DFT results

compound, symmetry, case, method, remark, result, experimental value
nickel thallium sulfide (Ni₂TlS₂), "I4/mmm, No. 139", -, PET-OMAD-S (machine-learned potential), without LO-TO splitting, top zone-centre optical mode 307 cm^-1, -
hcp Ru, "P6₃/mmc, No. 194", at 3 gigapascals, EAM (force field), -, average volume per atom 13.5 A^3/atom, Ru (P63/mmc) at ambient pressure: volume = 13.57 Å³/atom (diffraction)
Ni₂RuGa₃ intermetallic, "P3̄m1, No. 164", -, GGA-PBEsol, -, density 9.500 g/cm^3; mean distance to the closest neighbouring atom 2.494 angstrom; unit-cell parameter a 4.118 angstrom; lattice constant c 5.090 angstrom; average nearest-neighbor distance around Ru (CN = 8) 2.553 angstrom; average nearest-neighbor distance around Ni (CN = 8) 2.521 angstrom, -
GeSiO₄, "I4̄, No. 82", -, r²SCAN, -, average volume per atom 15.3 A^3/atom, -
W, "Im3̄m, No. 229", "under biaxial strain of -3% in the (001) plane, other dimensions fixed", GGA-PBEsol, -, in-plane ρλ product 6.780 10⁻¹⁶ Ω m²; (ρλ)_c 7.082 10⁻¹⁶ Ω m²; strain energy Es 72.53 meV per atom; half-trace of the in-plane stress tensor (compression negative) -26.76 GPa, -
cubic K₃Bi, -, at 1.5 gigapascals, GW (G0W0 from PBEsol), -, computed Eg 1.05 eV, -
NiPd intermetallic, "I4₁/amd, No. 141", same cell size and shape as NiCu, GGA-PBEsol, -, computed Eg 0.00 eV, -
BAsO4, I-4, on the lattice of BPO4, PBE+D3(BJ), -, effective mass of electrons 0.66 m_e, -